Calculated properties

- hexagonal LaP [P6<sub>3</sub>/mmc, #194]: strained cells' stresses (r2SCAN) longitudinal modulus, as AMSET was given it 134 GPa
- monoclinic BiTe<sub>2</sub> [C2/m, #12]: HSE06, intrinsic part, bands filled at 300 K spin Hall conductivity in HSE06 448 ħ/e S/cm, spin Hall conductivity in HSE06 with the spin along its own flow 125 ħ/e S/cm
- trigonal CaNa<sub>3</sub>Si<sub>8</sub> [P-3m1, #164]: r2SCAN, for the best-conducting or the mean polarisation energy of the lowest plasmon for the best-conducting or the mean polarisation 1.12 eV
- rhombohedral VNiBiPbO<sub>6</sub> [R3, #146]: r2SCAN+U largest atomic moment 1.68 μB, magnetisation 0.00 T, lead of parallel spins over the best other order -2 meV per magnetic atom
- rhombohedral BiNaTeSe [R3m, #160]: HSE06+D3 formation energy -0.73 eV/atom
- hexagonal Hf<sub>3</sub>CsSb<sub>5</sub> [P6/mmm, #191]: r²SCAN density 7.35 g/cm³, energy above competing phases 124 meV/atom, cohesive energy 4.08 eV/atom, states at Fermi level 0.57 per eV per atom
- monoclinic KTeOF<sub>3</sub> [P2<sub>1</sub>, #4]: r²SCAN density 3.46 g/cm³, energy above competing phases 84 meV/atom, cohesive energy 3.64 eV/atom
- tetragonal WSrO<sub>4</sub> [I4<sub>1</sub>/amd, #141]: r²SCAN shear modulus 23 GPa, Young's modulus 62 GPa
- trigonal SnAlKSb<sub>2</sub> [P3m1, #156], temperature: 300, bands: hse06, carriers: electrons, doping: 19: AMSET without the carriers' screening of phonons (r2SCAN's bands fitted to HSE06's, with spin-orbit coupling) mobility of electrons at 300 K by AMSET 147 cm²/(V s), mobility of electrons at 300 K by AMSET along the second-best axis 181 cm²/(V s), share of polar phonons in the pure crystal's scattering of electrons at 300 K 94 %, rate at which polar phonons scatter electrons in the pure crystal at 300 K 28.5 per ps, mobility with 10¹⁹ electrons per cm³ at 300 K by AMSET 93 cm²/(V s), conductivity with 10¹⁹ electrons per cm³ at 300 K by AMSET 150 S/cm
- tetragonal RuSc<sub>6</sub>N<sub>4</sub> [I4/mmm, #139]: r²SCAN net magnetic moment 0.00 μB/atom
- orthorhombic TiZr<sub>2</sub>N<sub>4</sub> [Pnma, #62]: HSE06 volume 11.5 Å³/atom
- Sc8N7 [P4332]: r²SCAN volume 12.2 Å³/atom
- hexagonal SrC<sub>6</sub>F [P6<sub>3</sub>/mmc, #194]: r²SCAN density 3.44 g/cm³, energy above competing phases 22 meV/atom, cohesive energy 6.85 eV/atom, states at Fermi level 0.17 per eV per atom
- rhombohedral Sn<sub>2</sub>HgAs<sub>2</sub> [R-3m, #166]: r2SCAN+rVV10 net magnetic moment 0.00 μB/atom
- wurtzite-derived Mg2SbN3 [Cmc21], (100) surface: r2SCAN+rVV10 ionization energy 5.07 eV
- hexagonal TiHfSc [P-6m2, #187]: r2SCAN, from the Fermi surface mean plasma frequency 2.66 eV
- orthorhombic Au<sub>7</sub>Rb<sub>3</sub> [Cmmm, #65], (111)-oriented surface: r²SCAN surface energy 0.49 J/m2
- tetragonal PbCs<sub>2</sub>Ge [I-4c2, #120]: r²SCAN formation energy -0.34 eV/atom
- Y3C12Sb2 [P-3m1]: rev-vdW-DF2 density 4.62 g/cm³, energy above competing phases 25 meV/atom, states at Fermi level 0.20 per eV per atom
- triclinic Fe<sub>3</sub>Be<sub>4</sub>Zn<sub>5</sub>Si<sub>6</sub>O<sub>24</sub> [P1, #1]: r2SCAN+U, Reuss's bound at 300 K Reuss bulk modulus at 300 K by r2SCAN+U 139.6 GPa
- monoclinic Cd<sub>3</sub>Li<sub>2</sub>GeTe<sub>3</sub>Se<sub>2</sub>S [Cm, #8]: G0W0@r2SCAN (with r2SCAN's spin-orbit coupling added) theoretical least direct gap by G0W0 with spin-orbit coupling 1.92 eV, theoretical excess of the least direct gap over the band gap by G0W0 with spin-orbit coupling 0.00 eV
- RbNiO2 [C2/m]: r2SCAN+U (remark: the magnetic order is undecided) net magnetic moment 0.25 μB/atom
- orthorhombic HfCuTlSe<sub>3</sub> [Cmcm, #63], temperature: 600, bands: hse06, carriers: electrons, doping: 19: r2SCAN's bands fitted to HSE06's (with spin-orbit coupling) band gap of the bands used, in HSE06 with spin-orbit coupling 1.19 eV
- Ti3ReO8 [P2/m], gap: HSE06, wavelength: 248, period: 100, width: 30, height: 150: Meep, on r2SCAN with the gap of HSE06 wire-grid extinction ratio at 248 nm 42.5 dB, wire-grid transmittance at 248 nm 37 %
- BeAlAsTe [R3m], bands: hse06, direction: fastest, kelvin: 300, field: 100, length: 50: ensemble Monte Carlo (on r2SCAN's valleys corrected by HSE06) electron mobility along the field by Monte Carlo 350 cm²/(V s)
- rhombohedral OsRuK<sub>2</sub>O<sub>6</sub> [R3, #146]: HSE06 theoretical least direct gap 1.32 eV
- rhombohedral Zr<sub>3</sub>Mg<sub>2</sub>H<sub>10</sub> [R-3m, #166]: PBEsol bulk modulus 94 GPa
- CdI2-type MgI<sub>2</sub>: r2SCAN+rVV10 volume 34.3 Å³/atom; vs measured: volume 34.18 Å³/atom (150 K, diffraction)
- monoclinic NiPbNa<sub>2</sub>O<sub>4</sub> [P2/c, #13]: r2SCAN+U density 6.58 g/cm³, energy above competing phases 14 meV/atom
- orthorhombic CoMnSi<sub>4</sub> [Cmce, #64], (110)-oriented surface, non-spin-polarized: r²SCAN work function 4.96 eV
- InAl2F7 [Pmc21], (100) surface: r²SCAN surface energy 0.15 J/m2
- Sc2(CN2)3 [R-3c]: r²SCAN electronic permittivity by r2SCAN 4.36